Calculated properties

r2SCAN+D3(BJ)-ATM gives TiVSn2O8 (Immm) a volume of 11.0 Å³ per atom.
MS1 predicts that LaAgF4 (P4/mmm) has a volume of 16.3 Å³ per atom.
HSE06 gives Heusler TaCo2Al a volume of 13.1 Å³ per atom.
SevenNet-0 (machine-learned potential) gives Ge2AlTaO6 (Pmm2, #25) a volume of 12.3 Å³ per atom.
r2SCAN+D3(BJ) gives HfSe2 (R-3m, #166) (at a pressure of 2 GPa) a volume of 24.3 Å³ per atom.
PBEsol predicts that C15 TaV2 (Fd-3m) (-2% uniaxial strain along [110]) has a volume of 14.6 Å³ per atom. Experiment gives unstrained TaV2 (Fd-3m) a volume of 15.29 Å³/atom (diffraction).
PET-OMat-S+D3(BJ) (machine-learned potential) gives CdZn2SSe2 (Imm2, #44) a volume of 23.4 Å³ per atom.
PBEsol gives ordered Sn0.25Si0.75 (Imm2, #44) a volume of 23.2 Å³ per atom.
vdW-DF3-opt1 predicts that Zr4Rh4Bi3Sb (P-43m) has a volume of 21.4 Å³ per atom.
PET-OMat-S+D3(BJ) (machine-learned potential) predicts that SbN9 (R-3, #148) (at a pressure of 8 GPa) has a volume of 11.7 Å³ per atom.
PBEsol gives ordered In0.5Al0.5N (R3m, #160) ((10-10) biaxial strain, ε = +3%) a volume of 13.3 Å³ per atom.
PBEsol predicts that FePd2Cu (P4/mmm, #123) (+0.75% uniaxial strain parallel to [001]) has a volume of 13.1 Å³ per atom.
r2SCAN+D3(BJ) gives Sc4BSe3 (Cmmm, #65) a volume of 18.8 Å³ per atom.
PBEsol predicts that ordered Mg0.5Cd0.5O (R-3m, #166) ((0001) biaxial strain, ε = +2%) has a volume of 11.5 Å³ per atom.
r2SCAN predicts that Ti6O (P-31m, #162) has a volume of 15.3 Å³ per atom. As measured, Ti6O (P-31m) has a volume of 15.43 Å³/atom (diffraction).
PBEsol gives NaLaAuP (F-43m) a volume of 22.3 Å³ per atom.
HSE06 predicts that CsK2BiF6 (R3) has a volume of 22.5 Å³ per atom.
HSE06+D3 predicts that HfS2Br2 (P-1, #2) has a volume of 26.6 Å³ per atom.
r2SCAN predicts that InGaBi2 (P3m1) has a volume of 35.3 Å³ per atom.
PBEsol predicts that K2HgSiSe4 (I-42m) (-1.2% uniaxial strain along [001]) has a volume of 26.4 Å³ per atom.
r2SCAN predicts that YSc2AlO6 (R3, #146) has a volume of 12.4 Å³ per atom.
r2SCAN+SOC gives AuCuGa2Te4 (I-42m, #121) a volume of 28.7 Å³ per atom.
PBEsol gives LaTi3 (P-6m2, #187) a volume of 19.9 Å³ per atom.
r2SCAN gives GdSnC (P4/nmm, #129) a volume of 21.8 Å³ per atom.